DFT results

compound	space group	system	functional	remark	result	expt.
rock-salt PbTe	Fm-3m	-	GW (G0W0 from PBE)	-	calculated bandgap 0.92 eV	band gap 0.32 eV (rock salt, 300 K, earlier experiment)
potassium disilicate	#88	(110) biaxial strain, ε = +1%	PBE+D3	doubtful	hole effective mass (harmonic mean over directions) 5.284 m0	-
NbRu<sub>2</sub>Co	#123	-	MACE-MPA-0 (machine-learned potential)	-	single-crystal elastic constant C44 127.0 GPa; ν (Hill average) 0.336; speed of sound (longitudinal, polycrystalline) 5.996 km s⁻¹; polycrystalline shear wave velocity 2.983 km s⁻¹; elastic Debye temperature θ<sub>D</sub> 413.5 K	-
Ga<sub>2</sub>Al<sub>2</sub>N<sub>3</sub>As	#156	-	PBE	-	E<sub>form</sub> -0.55 eV/atom	-
CrMoN<sub>2</sub>	#164	-	revPBE	-	V/N 9.3 Å³ per atom	-
NbSi<sub>4</sub>C<sub>5</sub>	#119	+0.5% uniaxial deformation along [001]	PBE	-	cell length a 3.132 angstrom; unit-cell edge length c 23.00 angstrom; mass density 3.905 g/cm³; mean NN distance 1.925 angstrom; shortest Nb nearest-neighbour distance 2.089 angstrom; longest Nb–neighbour distance in the first coordination sphere 2.089 angstrom	-
SnHg<sub>2</sub>SeTe<sub>2</sub>	#164	-	PBEsol	-	DOS near E<sub>F</sub> (about ±0.2 eV) 0.265 states/eV per atom	-
Ba<sub>3</sub>SrCo<sub>4</sub>O<sub>12</sub>	#6	moments aligned ferromagnetically	PBEsol	-	magnetic moment per atom 0.20 Bohr magnetons per atom	-
Sc<sub>3</sub>Al	#194	-	PBE	-	E<sub>form</sub> -0.27 eV/atom	-
rock-salt indium nitride	#225	at p = 10 GPa	PET-OMAD-S (machine-learned potential)	-	V/N 12.0 Å³ per atom	InN (P63mc) at ambient pressure: volume 15.39 Å³/atom (diffraction)
CdZnO<sub>2</sub>	#160	(10-10) biaxial strain, ε = +3%	r²SCAN	-	V/N 14.1 Å³ per atom	-
carbon	-	nanosheet	PBE	-	workfunction 4.21 eV	-
Ge<sub>3</sub>C	#160	-	WC	-	DOS near E<sub>F</sub> (about ±0.2 eV) 0.153 states/eV per atom; ⟨v<sub>F</sub>⟩ 4.346 10⁵ m/s	-
Ba<sub>3</sub>Zr<sub>2</sub>SnO<sub>9</sub>	#123	at p = 3 GPa	PBEsol	-	V/N 14.2 Å³ per atom	-
In<sub>4</sub>AlP<sub>5</sub>	#44	(100) biaxial strain, ε = -2.4%	PBE	-	effective mass of electrons 0.09 m0	-
Hg<sub>2</sub>BiBr	#166	-	PBE	-	V/N 31.3 Å³ per atom	-